{"formula": "AlBIn₆N₈", "sg": "P-42m, No. 111", "xc": "PBEsol", "V/N [Å³/atom]": 13}
{"formula": "Hg₃S₃Se₂Zn₂", "sg": "R3m, No. 160", "xc": "SevenNet-l3i5 (machine-learned potential)", "V/N [Å³/atom]": 26}
{"formula": "ordered Ga₀.₅Al₁.₅O₃", "sg": "R-3, No. 148", "case": "+3% uniaxial strain along [0001]", "xc": "CHGNet 0.3.0 (machine-learned potential)", "V/N [Å³/atom]": 10}
{"formula": "6H-silicon carbide", "sg": "P6₃mc, No. 186", "case": "started as P63mc (form 2)", "xc": "GFN1-xTB (tight binding)", "V/N [Å³/atom]": 11, "lab value": "volume = 10.36 Å³/atom (6-layer polytype, diffraction)"}
{"formula": "Ti2NbN3", "sg": "P-3m1", "case": "-0.75% uniaxial strain along [0001]", "xc": "PBE", "V/N [Å³/atom]": 10}
{"formula": "InGaAlAs3", "sg": "Imm2", "xc": "r²SCAN", "V/N [Å³/atom]": 25}
{"formula": "Co₄NbTi", "sg": "F-43m, No. 216", "xc": "PBEsol", "V/N [Å³/atom]": 12}
{"formula": "HfSn3S8", "sg": "P2/m", "case": "+1% biaxial strain in the (001) plane", "xc": "PET-OMAD-S+D3(BJ) (machine-learned potential)", "V/N [Å³/atom]": 21}
{"formula": "Sr3Hf3Al16", "sg": "C2/m", "case": "-3% biaxial strain in the (001) plane", "xc": "PBE", "V/N [Å³/atom]": 20}
{"formula": "silver bromide", "sg": "F-43m, No. 216", "xc": "r2SCAN+D3(BJ)+SOC", "V/N [Å³/atom]": 30, "lab value": "AgBr (Fm-3m): volume = 24.07 Å³/atom (diffraction)"}
{"formula": "Cl₄I₂Li₃Na₃", "sg": "P2/m, No. 10", "xc": "PET-MAD-S 1.6+D3(BJ) (machine-learned potential)", "V/N [Å³/atom]": 22}
{"formula": "ordered MoSe₀.₅Te₁.₅", "sg": "P3m1, No. 156", "case": "at 4 GPa", "xc": "rev-vdW-DF2", "V/N [Å³/atom]": 22}
{"formula": "yavapaiite-type BaMoO₈P₂", "xc": "PET-OMat-S (machine-learned potential)", "V/N [Å³/atom]": 15, "lab value": "volume = 14.06 Å³/atom (diffraction)"}
{"formula": "Cd₂S₃Zn", "sg": "I-4m2, No. 119", "case": "+2% uniaxial strain along [100]", "xc": "r²SCAN", "V/N [Å³/atom]": 23}
{"formula": "BiO₆Pb₂Ta", "sg": "P4/mmm, No. 123", "xc": "r²SCAN", "V/N [Å³/atom]": 15}
{"formula": "PbCaTiSnO6", "sg": "I-4", "xc": "SevenNet-0 (machine-learned potential)", "V/N [Å³/atom]": 13}
{"formula": "Al₂GaIn₂P₅", "sg": "R3m, No. 160", "case": "+1% biaxial strain in the (10-10) plane", "xc": "GFN1-xTB (tight binding)", "V/N [Å³/atom]": 24}
{"formula": "barium titanate", "sg": "Amm2, No. 38", "case": "-2.4% biaxial strain in the (001) plane", "xc": "rigid-ion Morse (force field)", "remark": "doubtful", "V/N [Å³/atom]": 12, "lab value": "unstrained BaTiO3 (Amm2): volume = 12.85 Å³/atom (diffraction)"}
{"formula": "NiWO4", "sg": "P2/c", "case": "spins ferromagnetic", "xc": "r²SCAN", "V/N [Å³/atom]": 11, "lab value": "NiWO4 (P2/c): volume = 10.65 Å³/atom (diffraction)"}
{"formula": "fcc gold", "xc": "LDA", "V/N [Å³/atom]": 17, "lab value": "volume = 16.96 Å³/atom (diffraction)"}
{"formula": "Al₂BaO₆Ti", "sg": "P2₁/m, No. 11", "xc": "PBEsol", "V/N [Å³/atom]": 13}
{"formula": "Co3Ni2Si10", "sg": "Immm", "case": "-2% biaxial strain in the (001) plane", "xc": "PBEsol", "V/N [Å³/atom]": 12}
{"formula": "Co₆TaW", "sg": "P4/mmm, No. 123", "case": "-3.6% biaxial strain in the (001) plane", "xc": "EAM (force field)", "V/N [Å³/atom]": 12}
{"formula": "Ba3In2O5F2", "sg": "I4/mmm", "xc": "PET-OMAD-S (machine-learned potential)", "V/N [Å³/atom]": 17}
{"formula": "ordered FeS₀.₅Se₀.₅", "sg": "C222, No. 21", "xc": "PBE", "V/N [Å³/atom]": 19}
{"formula": "Ga4AlAs5", "sg": "R3m", "xc": "PET-OMAD-S (machine-learned potential)", "V/N [Å³/atom]": 23}
{"formula": "WC-type vanadium nitride", "xc": "r²SCAN", "V/N [Å³/atom]": 9, "lab value": "VN (Fm-3m): volume = 8.82 Å³/atom (293 K, diffraction)"}
{"formula": "CoCu", "sg": "P4/nmm, No. 129", "xc": "PBEsol", "V/N [Å³/atom]": 11}
{"formula": "PtSi5C5Sn", "sg": "P3m1", "xc": "SevenNet-l3i5 (machine-learned potential)", "V/N [Å³/atom]": 13}
{"formula": "BaBr₆Cs₄", "sg": "R-3c, No. 167", "case": "+3.6% uniaxial strain along [11-20]", "xc": "PBEsol", "V/N [Å³/atom]": 42}
{"formula": "HfSeN2S", "sg": "I-4m2", "xc": "PBEsol", "remark": "doubtful", "V/N [Å³/atom]": 15}
{"formula": "BLaN₂", "sg": "P-1, No. 2", "case": "+3% biaxial strain in the (010) plane", "xc": "PBEsol", "V/N [Å³/atom]": 13, "lab value": "unstrained BLaN2 (P-1): volume = 12.64 Å³/atom (diffraction)"}